Simulation summary

With derived from the RPA on formation and cohesion (on r2SCAN's orbitals), we obtain for Nb2CS MAX phase a −ΔHf per unit mass (RPA) of 1.597 kJ/g. Calculations on Tl3FeO6 (space group R-3) with HSE yield a maximum atomic magnetic moment μ_max of 4.07 Bohr magnetons, a net magnetization of 0.00 T and an E(lowest non-FM order) − E(FM) of -14 meV per magnetic atom. Calculations on the cubic CoAl2 (110) surface (space group Fd-3m, #227) (spin polarisation off) with r²SCAN yield a surface energy of 2.0 J/m2. Calculations on the A15 V3Si (100) surface with r²SCAN yield a work function φ of 3.8 eV. As measured, V3Si (A15 (beta-tungsten structure), Pm-3n) has a work function of 4.4 eV ((001) face, previous measurement quoted).